{"compound": "MgCdAsCl", "space_group": "No. 156", "system": "(112̄0) face, 6.6 Å thick", "method": "PET-OMAD-S (machine-learned potential)", "surface energy [J/m2]": 0.28}
{"compound": "NbRu₃Al₂", "space_group": "No. 65", "method": "PBEsol", "density of states within about 0.2 eV of the Fermi level [states/eV per atom]": 0.364}
{"compound": "Zr₃N₂", "space_group": "No. 167", "system": "(0001) face, 10.4 Å thick", "method": "PBEsol", "work function [eV]": 4.48}
{"compound": "Sc₂O₃", "space_group": "No. 167", "method": "rigid-ion Morse (force field)", "volume [Å³/atom]": 11.7, "expt.": "Sc2O3 (Ia-3): volume = 11.89 Å³/atom (296 K, diffraction)"}
{"compound": "LiAg₃", "space_group": "No. 139", "system": "(100) face, 6.0 Å thick", "method": "WC", "remark": "doubtful", "density of states within about 0.2 eV of the Fermi level [states/eV per atom]": 0.376}
{"compound": "ordered Hf₁.₅Ti₀.₅SiC₃", "space_group": "No. 157", "method": "LDA", "hole mass (harmonic mean over directions) [m_e]": 0.607}
{"compound": "PbO", "system": "sheet", "method": "HSE06", "ionization energy [eV]": 5.25}
{"compound": "Hf2ZrC3", "space_group": "Immm", "method": "PBE", "remark": "doubtful: it includes the strain energy of another functional's geometry", "energy of formation [eV/atom]": -0.98}
{"compound": "ordered W₀.₅Mo₀.₅SSe", "space_group": "No. 8", "system": "nanosheet, 1-layer-thick film", "method": "r2SCAN+D3(BJ)", "remark": "doubtful", "electron affinity [eV]": 3.66}
{"compound": "B20 RhSi", "system": "Sb at the Si position (Sb_Si), on 1 of 16 sublattice sites", "method": "LDA", "remark": "doubtful: it includes the strain energy of another functional's geometry", "substitution energy [eV]": 1.99}
{"compound": "CuPt-type In₀.₅Al₀.₅P", "method": "PBE", "elastic constant C44 [GPa]": 33.38}
{"compound": "Ba2PCl", "space_group": "R-3m", "system": "(11-20) surface, 6.8 Å film", "method": "MACE-MPA-0 (machine-learned potential)", "surface energy [J/m2]": 0.60}